DFT results

Formula & Symmetry & Case & experimental value & Functional & Remark & Calculated smallest direct gap [eV] \\
\hline
K2Li2AsBr & R3m & at 0.5 GPa & - & HSEsol & - & 0.867 \\
ordered Ga$_{0.5}$Al$_{1.5}$O$_3$ & R3, rhombohedral & - & Ga0.5Al1.5O3 (alloy, R-3c): band gap = 7.88 eV (film, XPS energy-loss onset) & HSE06@PBE & - & 6.710 \\
LiBaScTeO$_6$ & F$\bar{4}$3m, cubic & - & - & HSE03 & - & 2.568 \\
Hf$_2$TiO$_6$ & P$\bar{3}$m1, trigonal & 10 GPa & - & PBE0 & - & 4.511 \\
Ga$_4$AlIn$_3$Sb$_8$ & R3m, rhombohedral & - & - & HSE06 & - & 0.560 \\
Pb2TiSnO6 & I4/m & +1% biaxial strain in the (110) plane & - & HSE06 & - & 3.319 \\
AlPN$_2$ & R3m, rhombohedral & - & - & TPSS & - & 1.580 \\
muriate of potash & - & - & band gap = 8.5 eV (NaCl type) & HSE06@PBE & - & 6.331 \\
monoclinic copper germanium sulphide & - & +2% biaxial (001) strain at constant perpendicular cell length & unstrained Cu2GeS3 (Cc): band gap = 1.65 eV (powder, 295 K, quantum-efficiency edge) & PBEsol & doubtful: the gap is so narrow that the bands may be crossed or inverted & 0.061 \\
CdSnO$_2$ & P4mm, tetragonal & - & - & PBEsol & - & 1.115 \\
LiGaMo2O8 & P-1 & -1.2% biaxial strain in the (010) plane & - & LDA & - & 3.435 \\
hexagonal lanthanum trichloride & - & - & band gap = 7.0 eV & HSE06@PBE & - & 6.744 \\
ordered Ge$_{0.875}$Si$_{0.125}$ & P3m1, trigonal & - & - & PBE & - & 0.149 \\
SnSi3O8 & C2 & -2.4% biaxial strain in the (001) plane & - & HSE06@PBE & - & 5.382 \\
chalcostibite copper antimony disulphide & Pnma, orthorhombic & +1.6% biaxial (001) strain at constant perpendicular cell length & unstrained CuSbS2 (Pnma): smallest direct gap = 1.45 eV (powder, diffuse reflectance) & PBE+D3(BJ) & - & 0.622 \\
In$_2$AlAs$_3$ & P3m1, trigonal & -1% axial strain in the [1$\bar{1}$00] direction & - & PBEsol & - & 0.165 \\
ZrTi3O8 & C222 & +2% uniaxial strain along [001], other dimensions held & - & vdW-DF-cx & - & 2.166 \\
Zn$_2$GeHfO$_6$ & R3, rhombohedral & -0.8% equibiaxial strain in (0001) & - & HSE06 & - & 4.875 \\
ordered GaSe$_{0.5}$S$_{0.5}$ & P$\bar{6}$m2, hexagonal & -1.2% equibiaxial strain in (0001) & - & HSE06@PBE & - & 2.324 \\
ordered Sn$_{0.5}$Si$_{0.5}$O$_2$ & Pmn2$_1$, orthorhombic & -1.2% equibiaxial strain in (001) & - & PBE & - & 1.848 \\
Mg$_2$GaAl$_3$O$_8$ & Cm, monoclinic & +1.5% axial strain in the [010] direction & - & PBEsol & - & 3.337 \\
cubic BaZrO3 & Pm-3m & - & smallest direct gap = 5.3 eV (cubic perovskite, Γ-Γ) & PBEsol & - & 3.357 \\
gamma-trisilicon tetranitride & Fd$\bar{3}$m, cubic & - & band gap = 4.85 eV (powder, soft X-ray emission and absorption) & PBEsol & - & 3.314 \\
delafossite copper indium oxide & R$\bar{3}$m, rhombohedral & - & - & WC & - & 0.693 \\